DFT results

| Compound | Space group | System | Method | Remark | Result | observed |
|---|---|---|---|---|---|---|
| CoBi | P63/mmc, hexagonal | - | DFT-LDA | - | electronic DOS in a window of about ±0.2 eV centered on the Fermi energy 0.769 states/eV per atom; Fermi-surface average of v_F 4.608 10⁵ m/s | - |
| FeNiB2 | Amm2, orthorhombic | uniaxial strain ∥ [100]: -0.75% | GGA-PBE | - | maximum distance from Fe to its first-shell neighbors 2.150 Å; mean transverse strain ε_trans 0.257 % | - |
| Cs2PbSnCl6 | P4/mmm, tetragonal | - | GGA-PBE | - | formation energy -1.5 eV per atom | - |
| alumina (Al2O3) | R3m, rhombohedral | uniaxial strain ∥ [0001]: +0.8% | GGA-PBE | - | lattice constant a 3.031 Å; lattice parameter c 17.64 Å; volumetric mass density 3.619 g/cc; average nearest-neighbor distance 1.885 Å; d_min(Al–first shell) 1.750 Å; maximum distance from Al to its first-shell neighbors 2.008 Å | unstrained Al2O3 (hexagonal, R-3c): density 3.99 g/cm³ (298 K) |
| SnSi3CGe3 | Cm, monoclinic | uniaxial strain ∥ [001]: -1.2% | PET-MAD-S 1.6 (machine-learned potential) | - | mean atomic volume 20 Å3/atom | - |
| Fe2CoCu | P4/mmm, tetragonal | - | PET-OMat-S (machine-learned potential) | - | energy relative to the Pmmm ordering -8.887 meV atom⁻¹ | - |
| Cs2Pb2Cl3Br3 | Pmmm | +1.6% uniaxial strain along [010] | GGA-PBEsol | - | mean atomic volume 38 Å3/atom | - |
| B2NP | R3m | +0.75% biaxial strain in the (0001) plane | GGA-PBE | without LO-TO splitting | top zone-centre optical mode 966 1/cm | - |
| ZrMoO2 | P-6, hexagonal | - | GGA-PBE | - | volumetric mass density 7.508 g/cc; average nearest-neighbor distance 2.144 Å; lattice constant a 4.992 Å; lattice parameter c 6.738 Å; mean Mo-site bond distance (CN = 6) 2.254 Å | - |
| strontium stannate (SrSnO3) | Imma, orthorhombic | -4.5% biaxial strain parallel to (001), zero out-of-plane strain | GGA-PBEsol | - | strain energy per atom 65.84 meV atom⁻¹; mean in-plane stress (negative in compression) -19.10 GPa | - |
| SiGe | R-3m, rhombohedral | -1.5% biaxial strain parallel to (11-20) | GGA-PBEsol | - | computed band gap 0.2 eV | Si0.5Ge0.5 (alloy, amorphous): optical gap 1.43 eV (film, hydrogenated a-Si,Ge:H, about 50 at.% Ge, magnetron sputtered, Tauc plot) |
| PtPdSi2 | Pmc21, orthorhombic | uniaxial strain ∥ [010]: +0.75% | GGA-PBE | - | maximum distance from Si to its first-shell neighbors 2.842 Å; mean transverse strain ε_trans -0.270 % | - |
| cuprite cuprous oxide | - | +6.75% shear deformation between [001] and [110] | GGA-PBEsol | - | frequency of the lowest Γ-point optical mode (negative values denote imaginary frequencies) 59.00 1/cm | - |
| GaAlO3 | Cm, monoclinic | at a pressure of 5 GPa | GGA-PBE | - | mean atomic volume 10 Å3/atom | - |
| 4H-SiC | P63mc | -3% uniaxial strain along [0001], other dimensions held | r²SCAN | - | computed band gap 2.4 eV | unstrained SiC (4H, P63mc): band gap 3.2 eV (scanning tunnelling spectroscopy) |
| cesium hexabromostannate (Cs2SnBr6) | Fm-3m, cubic | lattice parameters set to Cs2SnI6 values | GGA-PBE | - | computed smallest valence-to-conduction band gap at the same k-point 1.753 eV | - |
| Hf3NbC4 | Pm-3m, cubic | at a pressure of 8 GPa | GGA-PBEsol | - | computed band gap 0.0 eV | - |
| CaF2 | Fm-3m | - | r²SCAN+D3(BJ) | - | reciprocal of the direction-averaged inverse hole effective mass 1.958 m0 | - |
| W3AlC2 | P63/mmc, hexagonal | - | GGA-PBEsol | - | volumetric mass density 13.54 g/cc; average nearest-neighbor distance 2.228 Å; lattice constant a 3.033 Å; lattice parameter c 18.55 Å; mean radius of the first coordination shell around the tungsten site 2.136 Å | - |
| bismuth antimonate (BiSbO4) | P21/c, monoclinic | - | GGA-PBEsol | - | mean atomic volume 15 Å3/atom | BiSbO4 (C2/c): volume 12.86 Å³/atom (293 K, diffraction) |
| NaNb4O5F | P4/mmm, tetragonal | - | GGA-PBEsol | - | mean atomic volume 13 Å3/atom | - |
| BeZnS2 | P3m1, trigonal | - | HSE | - | computed band gap 4.2 eV | - |
| HfSiC2 | P63mc, hexagonal | +1.6% biaxial strain parallel to (0001) | GGA-PBEsol | doubtful | ε(0) 19 | - |
| potassium telluride (K2Te) | Fm-3m, cubic | at a pressure of 4 GPa | HSE | - | computed band gap 3.3 eV | - |
| laffittite (AgHgAsS3) | - | -1.5% biaxial strain parallel to (001) | r²SCAN | - | lattice constant a 6.597 Å; b lattice parameter 11.17 Å; lattice parameter c 7.923 Å; volumetric mass density 5.923 g/cc; average nearest-neighbor distance 2.334 Å; d_min(S–first shell) 2.255 Å | AgHgAsS3 (Cc): a = 6.643, c = 7.732 Å (X-ray diffraction, on the paper's own axes); unstrained AgHgAsS3 (laffittite, Cc): density 6.11 g/cm³ |
| La2CuGa | P4/mmm, tetragonal | - | revPBE+D3(BJ) | doubtful: it includes the strain energy of another functional's geometry | formation energy -0.3 eV per atom | - |
| WMoGeSi3 | Amm2, orthorhombic | uniaxial strain ∥ [100]: +1% | GGA-PBE | - | mean atomic volume 14 Å3/atom | - |
| Ta2Pt3SSe9 | P3m1, trigonal | - | rVV10 | - | electronic DOS in a window of about ±0.4 eV centered on the Fermi energy 0.376 states/eV per atom | - |
| CoRhS2Br2 | - | sheet | GGA-PBE | - | electronic DOS in a window of about ±0.2 eV centered on the Fermi energy 0.224 states/eV per atom | - |
| Cu3CoNi2P3 | Amm2 | -1% biaxial strain in the (010) plane | PET-MAD-S 1.6 (machine-learned potential) | - | mean atomic volume 11 Å3/atom | - |
| Hf2Zr2C3P | R-3m, rhombohedral | - | optB88-vdW | - | electronic DOS in a window of about ±0.2 eV centered on the Fermi energy 0.164 states/eV per atom | - |
| ZrPtSe3Te | - | freestanding sheet, +2% equibiaxial in-plane strain | GGA-PBE | doubtful: the gap is so narrow that the bands may be crossed or inverted | computed smallest valence-to-conduction band gap at the same k-point 0.410 eV | - |